{"formula": "Zn5S4Te", "sg": "I-4m2", "xc": "GGA-PBEsol", "remark": "doubtful: it includes the strain energy of another functional's geometry", "ΔHf [eV/atom]": -0.68}
{"formula": "Al", "sg": "Fm-3m", "xc": "GGA-PBEsol", "atomic volume [A^3/atom]": 16.3, "experiment": "volume = 16.60 Å³/atom (diffraction)"}
{"formula": "intermetallic Y4InCu3", "sg": "Im-3m", "xc": "GGA-PBEsol", "ΔHf [eV/atom]": -0.25}
{"formula": "zinc-blende AlAs", "sg": "F-43m", "case": "neutral aluminum interstitial (Al(i)), calculated in a cell of 32 atoms", "xc": "LAK", "calculated maximum bandgap in the neighbourhood of the Fermi energy [eV]": 0.724, "calculated ε(lowest unoccupied) − ε(highest occupied) [eV]": 0.000, "experiment": "undoped AlAs (sphalerite, F-43m): band gap = 2.23 eV (298 K)"}
{"formula": "GaInSeTe", "sg": "Cm", "xc": "PBE+D3(BJ)", "lattice constant a [Å]": 17.34, "unit-cell parameter b [Å]": 4.039, "lattice parameter c [Å]": 7.051, "ρ_calc [g cm⁻³]": 5.346, "mean NN distance [Å]": 2.596, "conventional unit cell angle β [deg]": 100.3}
{"formula": "Se", "sg": "P3121", "case": "neutral monovacancy (V(Se)), calculated in a cell of 27 atoms", "xc": "GGA-PBEsol", "avg. 1NN radial relaxation around the defect (+ outward, − inward) [Å]": -0.081, "maximum host-atom displacement Δr_max [Å]": 0.157}
{"formula": "intermetallic MgZn (001) surface", "sg": "C2/m", "case": "film thickness 4.6 Å", "xc": "GGA-PBE", "average DOS within approximately ±0.2 eV of the Fermi level [states/eV per atom]": 0.493}
{"formula": "MgCdGe2As4", "sg": "I-4", "xc": "GGA-PBE", "remark": "doubtful: the gap is so narrow that the bands may be crossed or inverted", "calculated Eg [eV]": 0.09}